{"compound": "trigonal MgCd3S3Se", "space_group": "P3m1, No. 156", "system": "at 1 GPa", "method": "HSE06 hybrid DFT", "calculated band gap [eV]": 2.0}
{"compound": "ZnCdSe2", "space_group": "P3m1", "system": "2 + 2 superlattice", "experiment": "ZnCdSe2 (alloy, F-43m): band gap = 2.1 eV (experimental value quoted from Adachi's 2009 compilation)", "method": "DD-RSH-CAM", "calculated band gap [eV]": 2.2}